First-principles data

Crystal; Space group; Method; Remark; Result; measured
Ti3CoIr2Al6 intermetallic; Cmmm, no. 65; PET-OMAD-S (machine-learned potential); without LO-TO splitting; highest phonon wavenumber at q = 0 (without LO–TO splitting) 355 cm^-1; -
TiTaMnNi intermetallic; F-43m, no. 216; DFT-HSE06; doubtful: a missing or small moment may come from starting with too little spin, or none; formation energy 0.2 eV per atom; -
ordered Al0.5Ga0.5NbSb; P-4m2, no. 115; DFT-HSE06; -; atomic volume 19 Å^3/atom; -
SrTaNO2; I4cm, no. 108; MGGAC; -; calculated band gap E_g 2.1 eV; SrTaNO2 (alloy, I4/mcm): band gap = 2.11 eV